{"formula": "BaPbSn₂O₆", "sg": "P4/mmm, #123", "case": "+1% [001] uniaxial strain, lateral dimensions fixed", "xc": "r2SCAN", "remark": "doubtful", "hole mass (harmonic mean over directions) [m_e]": 1.448}
{"formula": "AlGa₂N₃", "sg": "P3m1, #156", "xc": "HSE03", "computed band gap [eV]": 3.64, "lab value": "AlGa2N3 (alloy, P63mc): band gap 4.09 eV (film, photoluminescence peak)"}
{"formula": "LuScTaNbO₈", "sg": "P2, #3", "case": "+3% (010) biaxial strain", "xc": "PBEsol", "longest distance from Lu to its first shell of neighbours [Å]": 2.287, "strain normal to the (010) plane [%]": -2.718}
{"formula": "SrSnHfZrO₆", "sg": "R3m, #160", "xc": "SCAN", "computed band gap [eV]": 3.68}
{"formula": "Li₂MnTa₃O₈", "sg": "R3m, #160", "case": "uniaxially strained by +2% along [0001]", "xc": "rSCAN", "density of states within about 0.4 eV of the Fermi level [states/eV per atom]": 0.271, "spin polarisation near the Fermi level [%]": 8.11, "largest spin moment on one atom [μB]": 4.333}
{"formula": "Cu3Au-type TaIr₃", "case": "+0.75% (001) biaxial strain", "xc": "CHGNet 0.3.0 (machine-learned potential)", "remark": "without LO-TO splitting", "highest zone-center phonon frequency [cm⁻¹]": 102}
{"formula": "TaMoPt₂Se₈", "sg": "P6̄m2, #187", "case": "uniaxially strained by -1.6% along [11̄00]", "xc": "LDA", "density of states within about 0.4 eV of the Fermi level [states/eV per atom]": 0.535}
{"formula": "Mg₅SSe₄", "sg": "R3m, #160", "xc": "PBEsol", "mean electron effective mass [electron masses]": 0.20}
{"formula": "BAlN2", "sg": "P3m1", "xc": "SevenNet-0 (machine-learned potential)", "formation energy [eV per atom]": -1.01}
{"formula": "Fe₈Co₅Pd₃", "sg": "Cmm2, #35", "case": "+1.5% (001) biaxial strain", "xc": "PBE", "net magnetic moment [μB per atom]": 2.03}
{"formula": "Nb₄SiCN₂", "sg": "C2/m, #12", "xc": "LDA", "formation energy [eV per atom]": -0.97}
{"formula": "Cu2HfVO4", "sg": "P4/mmm", "xc": "PET-OMat-S (machine-learned potential)", "remark": "without LO-TO splitting", "highest zone-center phonon frequency [cm⁻¹]": 409}